Simulation summary

compound & symmetry & system & method & remark & result & experiment \\
\hline
layered perovskite Sr$_2$MoO$_4$ & - & - & PET-MAD-S 1.6 (machine-learned potential) & - & V/N 14.0 Å³/atom & - \\
thallous iodide & - & sheet, strained +2% along both in-plane axes & r²SCAN & - & direction-averaged hole mass m$_h$ (harmonic mean) 0.411 m_0 & - \\
TiO2 & I41/amd & on the lattice of HfO2 & GW (G0W0@PBE) & - & theoretical min. direct gap 3.254 eV & unstrained TiO2 (anatase, I41/amd): smallest direct gap = 3.98 eV (experiment quoted from earlier work) \\
Al$_3$As$_2$Sb & #44 & under biaxial strain of +2% in the (001) plane & PBEsol & - & V/N 25.4 Å³/atom & - \\
HfPt$_3$S$_8$ & #12 & - & PBE+D3(BJ) & - & crystal density 7.305 g/cm^3; mean nearest-neighbour distance 2.410 Å; unit cell dimension a 10.79 Å; lattice constant b 7.060 Å; unit-cell parameter c 6.086 Å; conventional-cell β 90.21 ° & - \\
InCrCN & #123 & keeping the InTiCN lattice & AM05 & - & magnetic moment 0.60 Bohr magnetons per atom & - \\
lutetium orthosilicate & #14 & under biaxial strain of -0.75% in the (001) plane & PET-OMat-S (machine-learned potential) & - & V/N 12.2 Å³/atom & unstrained Lu2SiO5 (P21/c): volume = 12.04 Å³/atom (diffraction) \\
In$_2$TeN & #166 & - & r²SCAN & - & electronic DOS in a window of about ±0.2 eV centered on the Fermi energy 0.326 states/eV per atom; avg. Fermi velocity v$_F$ 8.032 10⁵ m/s & - \\
molybdenum monocarbide & #186 & - & PBEsol & - & V/N 11.7 Å³/atom & - \\
WMo$_2$VS$_8$ & #25 & - & PBE & - & theoretical E$_{gap}$ 0.00 eV & - \\
iron(III) tantalate & #14 & - & LDA & not the ground state & electronic DOS in a window of about ±0.4 eV centered on the Fermi energy 0.588 states/eV per atom; degree of spin polarisation around E$_F$ -36.97 %; largest local magnetic moment (spin contribution) 3.749 Bohr magnetons & FeTaO4 (P42/mnm): ordered moment = 2.96 μB (for Fe, 77 K) \\
γ-germanium(IV) nitride & #227 & under uniaxial strain of -1.5% in the [001] direction & PBEsol & - & theoretical min. direct gap 1.959 eV & - \\